Simulation summary

Q: What does BLYP give for rhombohedral Fe2CoPt (No. 160)?
A: The computed bandgap energy is 0.00 eV.

Q: What does HSE06@PBE give for rhombohedral Ba2F3Cl (No. 160)?
A: The computed bandgap energy is 7.45 eV.

Q: What does vdW-DF give for orthorhombic GeF2 (germanium(II) fluoride) (No. 62) (+3% uniaxial strain along [010])?
A: The computed bandgap energy is 4.24 eV.

Q: What does DFT-PBEsol give for monoclinic Zr2Ti2Hf3Si5 (No. 5)?
A: The computed bandgap energy is 0.00 eV.

Q: What does HSE06@PBE give for a sheet of WSe2?
A: The computed bandgap energy is 2.09 eV.

Q: What does PBE0@PBE give for tetragonal Li2BaTa2O7 (No. 139) (-0.75% uniaxial strain along [110])?
A: The computed bandgap energy is 4.69 eV.

Q: What does optB88-vdW give for tetragonal Cd2SeTe (No. 115) (+3% biaxial strain in the (001) plane, other dimensions held)?
A: The computed bandgap energy is 0.17 eV.

Q: What does PBE0@PBE give for tetragonal Sr3ZrHf2O9 (No. 123) (-1.5% biaxial strain in the (001) plane)?
A: The computed bandgap energy is 6.12 eV.

Q: What does DFT-HSE06 give for cubic YAl3N4 (No. 221)?
A: The computed bandgap energy is 2.67 eV.

Q: What does DFT-PBEsol give for InAlO3 (R3m) (+1.6% uniaxial strain along [0001])?
A: The computed bandgap energy is 1.93 eV.

Q: What does DFT-r2SCAN give for Ta3Nb5N8 (Pm)?
A: The computed bandgap energy is 0.00 eV.

In the lab, Ga4PAs3 (alloy, F-43m) shows a band gap of 1.72 eV (film, photoluminescence).
Task: estimate the DFT-r2SCAN result for Ga4PAs3 (Pmm2).
Answer: computed bandgap energy 1.23 eV